Simulation summary

InGa4AlP6 (Pmm2, No. 25) / DFT-HSE06 / calculated band gap: 2.3 eV
In2GaAlO6 (Cm) / DFT-PBEsol (remark: doubtful) / hole eff. mass (directional harmonic avg.): 2.014 m_e
BaZnCd6 (P4/mmm, No. 123), +2% isotropic strain within the (110) plane / DFT-HSE06 / calculated band gap: 0.0 eV
Au5Ni2 (I4/mmm), at 2 GPa / DFT-r2SCAN / average DOS within approximately ±0.2 eV of the Fermi level: 0.518 states/eV per atom / electron spin polarization in an energy window around E_F: -47.51 % / largest single-site spin moment (m_max): 0.596 Bohr magnetons
Mg5Y (P6/mmm, No. 191) / DFT-r2SCAN / average volume per atom: 25 Å³/atom
Mo3S4Se2, sheet / DFT-r2SCAN / net spin moment: 0.1 Bohr magnetons per atom
Li4OBr2 (I4/mmm, No. 139), +1% isotropic strain within the (110) plane / DFT (LDA) / m_e*: 0.42 m_e
TaCo2Cu (Fm-3m, No. 225) / MACE-MPA-0 (machine-learned potential) / lowest optical-branch frequency at the BZ center (negative for an imaginary mode): 166.3 cm-1
Pt5Cu (Cmmm, No. 65) / DFT-PBEsol / ΔE_f: -0.1 eV atom⁻¹
PtCoGeSi (P4mm) / DFT-PBEsol (remark: without LO-TO splitting) / highest Γ-point phonon frequency: 373 cm-1
Fe3Sn (Pm-3n, No. 223) / PET-OMat-S (machine-learned potential) / lowest optical-branch frequency at the BZ center (negative for an imaginary mode): 50.10 cm-1
Pt3Ni4Ge4 (P3m1), +2.4% uniaxial strain along [0001] / DFT-PBEsol / average DOS within approximately ±0.4 eV of the Fermi level: 0.451 states/eV per atom / energy difference ΔE with respect to the unstrained lattice: 1.938 meV/atom / uniaxial stress (tension positive): 1.966 GPa
Fe2Pd8Ga (C2/m, No. 12) / vdW-DF / average DOS within approximately ±0.4 eV of the Fermi level: 0.709 states/eV per atom / electron spin polarization in an energy window around E_F: -47.69 % / largest single-site spin moment (m_max): 3.117 Bohr magnetons
BaZrS4 (C2/c) / DFT-r2SCAN (remark: doubtful) / hole eff. mass (directional harmonic avg.): 1.246 m_e
Sr2Cu3O5 (Cmmm, No. 65), uniaxially strained by -1.6% along [100] / SevenNet-0 (machine-learned potential) / energy difference ΔE with respect to the unstrained lattice: 1.849 meV/atom / uniaxial stress (tension positive): -2.755 GPa
TaCo2Al (Fm-3m), +2% biaxial strain in the (110) plane, other dimensions held / DFT-r2SCAN / net spin moment: 0.5 Bohr magnetons per atom; vs experimental value: unstrained TaCo2Al (Fm-3m): saturation moment per atom 0.375 μB
Sn7Ge5Si2 (Cm, No. 8) / PET-MAD-S 1.6 (machine-learned potential) / K_0: 51 GPa
CSi5 (R32, No. 155) / vdW-DF-cx / calculated band gap: 0.2 eV
Ag3Cd2SbO6 (C2/m, No. 12) / MACE-MPA-0 (machine-learned potential) / lowest optical-branch frequency at the BZ center (negative for an imaginary mode): 31.84 cm-1
SrAu3Ga2 (P6/mmm, No. 191) / DFT-r2SCAN / average DOS within approximately ±0.2 eV of the Fermi level: 0.424 states/eV per atom / G_Hill: 28.64 GPa / Young's modulus E in the Hill approximation: 77.32 GPa / elastic stiffness coefficient c11: 108.5 GPa / elastic stiffness coefficient c12: 58.34 GPa / elastic stiffness coefficient c13: 75.93 GPa
C6H6INO (P21, No. 4) / rVV10 / hole eff. mass (directional harmonic avg.): 1.569 m_e
NpSi2 (C2/c, No. 15), uniaxial ε_[010] = +3.6%, ε_⊥ = 0 / DFT-PBEsol / average DOS within approximately ±0.4 eV of the Fermi level: 1.903 states/eV per atom / largest single-site spin moment (m_max): 3.381 Bohr magnetons / uniaxial stress (tension positive): 7.918 GPa
La2GeBr2 (P-3m1, No. 164), sheared by +3.38% between the [1-100] and [11-20] axes / rev-vdW-DF2 (remark: doubtful: the gap is so narrow that the bands may be inverted) / m_e*: 0.25 m_e
FePd (R-3m, No. 166) / DFT-PBEsol / ΔE_f: 0.0 eV atom⁻¹
FrK2Ag3Sb2 (R-3m, No. 166), constrained to the FrRb2Ag3Sb2 lattice / DFT-r2SCAN / G_Hill: 8.99 GPa / Young's modulus E in the Hill approximation: 22.52 GPa / elastic stiffness coefficient c11: 24.73 GPa / elastic stiffness coefficient c12: 7.88 GPa / elastic stiffness coefficient c13: 11.36 GPa
CO2 (Pbcn), at 6 GPa / HISS / calculated band gap: 9.8 eV
Hf2SnGeO8 (I-4m2, No. 119), sheared by +1.5% between the [110] and [001] axes / DFT-HSE06 / calculated band gap: 5.0 eV
LiSc2OsO6 (P21/c, No. 14), +1.5% isotropic strain within the (001) plane / GW (G0W0 from r2SCAN) / calculated band gap: 1.9 eV
Ti2TaAl (P4/mmm) / DFT-r2SCAN / average volume per atom: 17 Å³/atom
BaZnMnO4 (Fmm2, No. 42) / PBEsol+DMFT / largest persistent d-electron local moment in the paramagnet: 2.911 Bohr magnetons / maximum equal-time d-shell moment: 3.119 Bohr magnetons
Fe6GaCd (P4/mmm, No. 123) / DFT-HSE06 (remark: doubtful: it relaxed to a cell whose proportions differ from the given one's by over 8%) / K_0: 125 GPa
MnPtCu2 (P4/mmm, No. 123) / PET-OMat-S (machine-learned potential) / average volume per atom: 13 Å³/atom